Simulation summary

Mg2SbBr (R-3m, no. 166)
functional: MACE-MPA-0 (machine-learned potential)
volume: 26.6 Å³/atom

Li2MnCoAs2 (P-4m2, no. 115), +1.2% (001) biaxial strain
functional: GGA-PBE
remark: doubtful
strain normal to the (001) plane: -0.843 %

CdZnSSe (P3m1), +1.5% biaxial strain in the (0001) plane
functional: r²SCAN
volume: 24.5 Å³/atom

Bi2Te3, sheet
functional: r²SCAN
ionization energy: 5.66 eV

Nb2O2F3 (C2/c, no. 15), +1% (001) biaxial strain
functional: GGA-PBEsol
longest distance from F to its first shell of neighbours: 2.104 Å
strain normal to the (001) plane: -0.991 %

InAlBi2 (R3m)
functional: revTPSS
volume: 35.4 Å³/atom

HfZrCl8 (P2, no. 3), +1.5% (001) biaxial strain
functional: r2SCAN+D3(BJ)
theoretical band gap: 4.01 eV

cubic BaTiO3 (Pm-3m), +1.5% biaxial strain in the (110) plane
functional: GW (G0W0 from PBE)
theoretical smallest direct gap: 2.956 eV
measured: unstrained BaTiO3 (Pm-3m): band gap = 3.41 eV (thermal gap from high-temperature equilibrium conductivity (above 600 C), conductivity minimum vs PO2)

Y2ScInN4 (R3m, no. 160), -4.5% (0001) biaxial strain
functional: LDA
theoretical smallest direct gap: 0.947 eV

HfS2, two-dimensional structure
functional: LDA
ionization energy: 6.61 eV

TiAl3-type TaGa3, +2% (001) biaxial strain
functional: LDA
volume: 15.4 Å³/atom
measured: unstrained TaGa3 (I4/mmm): volume = 16.05 Å³/atom (diffraction)

AuAg3 (Pmmn, no. 59), ε = +2.4% along [010], all other strain components zero
functional: GGA-PBEsol
mean distance to the nearest neighbour: 2.845 Å
shortest distance from Ag to its first shell of neighbours: 2.845 Å
longest distance from Ag to its first shell of neighbours: 2.937 Å

Hf2S (P6_3/mmc, no. 194), at 12 GPa
functional: PET-MAD-S 1.6 (machine-learned potential)
volume: 17.6 Å³/atom

α-FeSO4 (Cmcm), +2.4% uniaxial strain along [100]
functional: GGA-PBE
volume: 12.1 Å³/atom
measured: unstrained FeSO4 (Pnma): volume = 11.81 Å³/atom (293 K, diffraction)

β-PtO2 (Pnnm, no. 58), -2.4% (001) biaxial strain
functional: HSE06@PBE
theoretical band gap: 1.75 eV
measured: PtO2 (P-3m1): band gap = 1.3 eV (film, optical)

Cu3NbSe3S (R3m, no. 160), -1% (11-20) biaxial strain
functional: RPBE
theoretical band gap: 1.37 eV

ScHf2Nb (Pmm2, no. 25), -1.5% (001) biaxial strain
functional: GGA-PBE
volume: 21.2 Å³/atom

Pb2HfTiO6 (P4/mmm, no. 123)
functional: MACE-MPA-0 (machine-learned potential)
remark: without LO-TO splitting
highest zone-center phonon frequency: 753 cm-1

LaZn2SnAs (P4/nmm, no. 129)
functional: PET-OMat-S (machine-learned potential)
shear modulus (Hill average): 7.40 GPa
Young's modulus (Hill average): 21.35 GPa
elastic constant C11: 72.38 GPa
elastic constant C12: 67.18 GPa
elastic constant C13: 46.44 GPa
elastic constant C33: 87.48 GPa

cuprite Cu2O, -3% uniaxial deformation along [111]
functional: PBE+U
remark: without LO-TO splitting
highest zone-center phonon frequency: 593 cm-1
measured: unstrained Cu2O (cuprite, Pn-3m): highest zone-centre phonon = 605 cm⁻¹ (single crystal, infrared reflectance with Kramers-Kronig transformation)

LaYGeI2 (R3m, no. 160), +2% (0001) biaxial strain
functional: PBE+D3(BJ)
strain normal to the (0001) plane: -1.441 %

HfZrO4 (P-4m2, no. 115), -1.6% (001) biaxial strain
functional: LDA
volume: 10.4 Å³/atom

InB5N4P2 (P3m1), on the lattice of GaB5N4P2
functional: LDA
density of states within about 0.4 eV of the Fermi level: 0.296 states/eV per atom

Ge5C7 (Cm, no. 8)
functional: GGA-PBEsol
volume: 11.1 Å³/atom

C11b Hf2Cu, +1.6% (001) biaxial strain
functional: GGA-PBEsol
volume: 18.2 Å³/atom
measured: unstrained Hf2Cu (I4/mmm): volume = 18.64 Å³/atom (diffraction)

Tl8C4Te2SeS (R3m, no. 160), +1% (11-20) biaxial strain
functional: HSE
theoretical smallest direct gap: 0.187 eV

ScZr2Al (Fm-3m, no. 225)
functional: LDA
theoretical band gap: 0.00 eV

CuSn4 (Ccce, no. 68), -1.5% (010) biaxial strain
functional: GGA-PBE
density of states within about 0.2 eV of the Fermi level: 0.449 states/eV per atom
energy relative to the unstrained cell: 4.525 meV/atom
mean in-plane stress, positive in tension: -2.034 GPa

YGaAl4N6 (Cm), +0.5% biaxial strain in the (001) plane
functional: GGA-PBE
longest distance from Y to its first shell of neighbours: 2.312 Å
strain normal to the (001) plane: -0.361 %

Pt5NiGe2Si (Pm, no. 6)
functional: MACE-MPA-0 (machine-learned potential)
volume: 14.9 Å³/atom

MnSe (Fm-3m, no. 225)
functional: r²SCAN
volume: 20.4 Å³/atom
measured: MnSe (P63mc): volume = 24.70 Å³/atom (diffraction)

In2PAs (R3m)
functional: GGA-PBEsol
formation energy: -0.21 eV/atom